1. ScCrFeCoO6 [R3], +2.25% shear strain between [1-100] and [0001]: DFT-HSE06 largest single-site spin moment (m_max) 3.997 μ_B
2. CuFeGe2O6 [C222]: PBE+U largest single-site spin moment (m_max) 4.190 μ_B
3. IrCoPt2O6 [Cmmm]: PBE+U largest single-site spin moment (m_max) 2.740 μ_B
4. Cs4MnNi3F12 [R-3m]: DFT-r2SCAN largest single-site spin moment (m_max) 4.590 μ_B
5. NbRuO4 [P21/c], 4 GPa: vdW-DF-cx largest single-site spin moment (m_max) 0.045 μ_B
6. Sr2RuSnO6 [I4/m]: DFT-HSE06 largest single-site spin moment (m_max) 1.202 μ_B
7. BaMnSb2 [I4/mmm]: HSEsol largest single-site spin moment (m_max) 4.234 μ_B [lab value: ordered moment = 3.95 μB (for Mn, at 4 K, by neutron diffraction, on a single crystal)]
8. Cs2LiV3F12 [R-3m]: PBE+U largest single-site spin moment (m_max) 1.900 μ_B